First-principles data

Compound & Symmetry & Case & measured & Method & Result \\
\hline
AgGaS2 & I-42d & on the lattice of AgGaSe2 & unstrained AgGaS2 (I-42d): C44 = 24.9 GPa (average of published measurements), Poisson's ratio = 0.37, Debye temperature = 255 K; unstrained AgGaS2 (chalcopyrite, I-42d): C33 = 75.1 GPa & DFT-PBEsol & elastic constant C33 52.91 GPa; elastic constant C44 31.14 GPa; Poisson's ratio (Hill average) 0.206; longitudinal speed of sound in a polycrystal 3.891 km/s; transverse speed of sound in a polycrystal 2.368 km/s; elastic Debye temperature 268.8 K \\
Pb2CdI6 & P3m1 & - & - & rev-vdW-DF2 & elastic constant C33 20.16 GPa; elastic constant C44 6.09 GPa; hole mass (harmonic mean over directions) 0.864 m_e \\
cristobalite-type AlO4P & I-4 & - & AlO4P (α-quartz type, P3121): Poisson's ratio = 0.09 (298 K, Hill average from single-crystal constants, ultrasonic pulse), longitudinal speed of sound = 5.29 km/s (298 K, Hill average from single-crystal constants, ultrasonic pulse), transverse speed of sound = 3.55 km/s (298 K, Hill average from single-crystal constants, ultrasonic pulse), Debye temperature = 492.5 K (298 K, from elastic constants, ultrasonic pulse) & DFT (LDA) & elastic constant C33 59.20 GPa; elastic constant C44 13.16 GPa; Poisson's ratio (Hill average) 0.098; longitudinal speed of sound in a polycrystal 4.452 km/s; transverse speed of sound in a polycrystal 2.973 km/s; elastic Debye temperature 390.9 K \\
As2CoMnV2 & R3m & - & - & DFT-PBE & elastic constant C33 298.4 GPa; elastic constant C44 80.91 GPa \\
InTe & R3m & - & - & PBE+D3(BJ) & elastic constant C33 32.80 GPa; elastic constant C44 11.11 GPa; Poisson's ratio (Hill average) 0.260 \\
GaInN2 & P3m1 & - & - & DFT-PBEsol & elastic constant C33 309.4 GPa; elastic constant C44 59.81 GPa \\
BiS3Sb & R3m & - & - & rev-vdW-DF2 & elastic constant C33 37.56 GPa; elastic constant C44 21.36 GPa; Poisson's ratio (Hill average) 0.237 \\
CdMgSeTe & P3m1 & - & - & DFT-PBEsol & elastic constant C33 71.23 GPa; elastic constant C44 10.86 GPa; Poisson's ratio (Hill average) 0.365; longitudinal speed of sound in a polycrystal 3.603 km/s; transverse speed of sound in a polycrystal 1.659 km/s; elastic Debye temperature 178.1 K \\
Ge-III & - & - & Ge (cubic, Fd-3m): longitudinal speed of sound = 5.295 km/s (0 K), transverse speed of sound = 3.207 km/s (0 K); Ge (diamond cubic, Fd-3m): Poisson's ratio = 0.278 (125 to 375 K); Ge (diamond, Fd-3m): Knoop hardness = 800 kgf/mm², or 7.85 GPa (298 K) & GFN1-xTB (tight binding) & elastic constant C33 77.99 GPa; elastic constant C44 38.81 GPa; Poisson's ratio (Hill average) 0.234; Vickers hardness (empirical estimate) 5.732 GPa; longitudinal speed of sound in a polycrystal 4.502 km/s; transverse speed of sound in a polycrystal 2.653 km/s \\
Ga2AlP3 & P3m1 & - & - & DFT-PBE & elastic constant C33 162.4 GPa; elastic constant C44 44.01 GPa; Poisson's ratio (Hill average) 0.238; Vickers hardness (empirical estimate) 7.508 GPa; longitudinal speed of sound in a polycrystal 6.486 km/s; transverse speed of sound in a polycrystal 3.802 km/s \\
Pb2ZrTiO6 & P4mm & - & - & r2SCAN+rVV10 & elastic constant C33 126.4 GPa; elastic constant C44 37.89 GPa; Poisson's ratio (Hill average) 0.313; longitudinal speed of sound in a polycrystal 4.925 km/s; transverse speed of sound in a polycrystal 2.569 km/s; elastic Debye temperature 358.7 K \\
Na2NbO6Ta & P4/mmm & - & - & DFT-PBEsol & elastic constant C33 454.8 GPa; elastic constant C44 77.76 GPa; Poisson's ratio (Hill average) 0.264; longitudinal speed of sound in a polycrystal 7.901 km/s; transverse speed of sound in a polycrystal 4.474 km/s; elastic Debye temperature 641.9 K \\
hcp K & - & - & - & DFT-PBEsol & elastic constant C33 7.41 GPa; elastic constant C44 1.05 GPa \\
LuP2Pt4 & P42/mnm & - & - & DFT-PBEsol & elastic constant C33 254.7 GPa; elastic constant C44 56.25 GPa; Poisson's ratio (Hill average) 0.385; longitudinal speed of sound in a polycrystal 4.150 km/s; transverse speed of sound in a polycrystal 1.794 km/s; elastic Debye temperature 240.5 K \\
C5NbTa4 & P-6m2 & - & - & DFT-PBEsol & elastic constant C33 766.1 GPa; elastic constant C44 78.88 GPa; Poisson's ratio (Hill average) 0.304; longitudinal speed of sound in a polycrystal 6.168 km/s; transverse speed of sound in a polycrystal 3.275 km/s; elastic Debye temperature 485.2 K \\
delafossite CuInO2 & R-3m & - & - & DFT-PBEsol & elastic constant C33 336.5 GPa; elastic constant C44 17.69 GPa; Poisson's ratio (Hill average) 0.375; longitudinal speed of sound in a polycrystal 5.375 km/s; transverse speed of sound in a polycrystal 2.401 km/s; elastic Debye temperature 337.2 K \\
HfO4Zr & R-3m & - & - & DFT-PBEsol & elastic constant C33 357.3 GPa; elastic constant C44 176.5 GPa; Poisson's ratio (Hill average) 0.308; longitudinal speed of sound in a polycrystal 6.968 km/s; transverse speed of sound in a polycrystal 3.670 km/s; elastic Debye temperature 553.9 K \\
N2VZr & P-6m2 & - & - & DFT-PBE & elastic constant C33 560.2 GPa; elastic constant C44 104.9 GPa; Drude plasma energy (mean over directions) 3.538 eV; Drude plasma energy (in the basal plane) 3.574 eV; Drude plasma energy (along c) 3.464 eV; resistivity times mean free path, ρλ (mean over directions) 12.76 10⁻¹⁶ Ω m² \\
γ-InSe & R3m & - & C33 = 36 GPa & r2SCAN+D3(BJ)-ATM & elastic constant C33 28.36 GPa; elastic constant C44 8.59 GPa; Poisson's ratio (Hill average) 0.262 \\
chalcopyrite AgAlSe2 & I-42d & - & - & DFT-PBE & elastic constant C33 60.48 GPa; elastic constant C44 17.07 GPa; Poisson's ratio (Hill average) 0.380; longitudinal speed of sound in a polycrystal 3.960 km/s; transverse speed of sound in a polycrystal 1.744 km/s; elastic Debye temperature 199.2 K \\
wurtzite GaN & P63mc & - & C33 = 390 GPa (wurtzite, 298 K), C44 = 105 GPa (wurtzite), Poisson's ratio = 0.23 (biaxial strain, survey of literature data, x-ray lattice strain), microindentation hardness = 10.2 GPa (wurtzite), longitudinal speed of sound = 7.8 km/s (from the single-crystal elastic constants), transverse speed of sound = 4.444 km/s (single crystal, average of measured single-crystal elastic constants) & DFT-PBE & elastic constant C33 353.9 GPa; elastic constant C44 88.92 GPa; Poisson's ratio (Hill average) 0.249; Vickers hardness (empirical estimate) 15.65 GPa; longitudinal speed of sound in a polycrystal 7.247 km/s; transverse speed of sound in a polycrystal 4.188 km/s \\
α-GeTe & R3m & - & - & WC & elastic constant C33 72.42 GPa; elastic constant C44 50.53 GPa \\
C5HfSi4 & R3m & - & - & GFN1-xTB (tight binding) & elastic constant C33 344.2 GPa; elastic constant C44 6.21 GPa \\
Ca2SiCO6 & R32 & - & - & DFT-PBE & elastic constant C33 77.94 GPa; elastic constant C44 29.57 GPa \\
CuAu-ordered AlGaN2 & - & - & - & DFT-PBE & elastic constant C33 263.4 GPa; elastic constant C44 158.9 GPa; Poisson's ratio (Hill average) 0.247; Vickers hardness (empirical estimate) 16.73 GPa; longitudinal speed of sound in a polycrystal 8.450 km/s; transverse speed of sound in a polycrystal 4.895 km/s \\
tetragonal BiBrO & - & - & - & PBE+D3(BJ) & elastic constant C33 26.10 GPa; elastic constant C44 20.71 GPa; Poisson's ratio (Hill average) 0.234 \\
TiZrC2 & P4/mmm & - & - & DFT-r2SCAN & elastic constant C33 492.9 GPa; elastic constant C44 172.4 GPa; Poisson's ratio (Hill average) 0.203; longitudinal speed of sound in a polycrystal 9.042 km/s; transverse speed of sound in a polycrystal 5.519 km/s; elastic Debye temperature 798.9 K \\
HI3K4 & P4/mmm & on the lattice of K4HBr3 & - & DFT-PBEsol & elastic constant C33 66.19 GPa; elastic constant C44 2.41 GPa \\
AsLi3 & P63/mmc & on the lattice of Li3Sb & - & DFT (LDA) & elastic constant C33 55.09 GPa; elastic constant C44 14.15 GPa; Poisson's ratio (Hill average) 0.130; longitudinal speed of sound in a polycrystal 4.262 km/s; transverse speed of sound in a polycrystal 2.780 km/s; elastic Debye temperature 343.4 K \\
AgF2H & R-3m & - & - & DFT-PBE & elastic constant C33 57.36 GPa; elastic constant C44 4.03 GPa; Poisson's ratio (Hill average) 0.435; longitudinal speed of sound in a polycrystal 3.269 km/s; transverse speed of sound in a polycrystal 1.107 km/s; elastic Debye temperature 152.1 K \\
Bi2CoMnV2 & R3m & - & - & DFT-r2SCAN & elastic constant C33 199.0 GPa; elastic constant C44 57.96 GPa \\
GaInSe2 & P4/mmm & - & - & PW91 & elastic constant C33 81.98 GPa; elastic constant C44 19.49 GPa; Poisson's ratio (Hill average) 0.339; longitudinal speed of sound in a polycrystal 3.646 km/s; transverse speed of sound in a polycrystal 1.799 km/s; elastic Debye temperature 207.8 K \\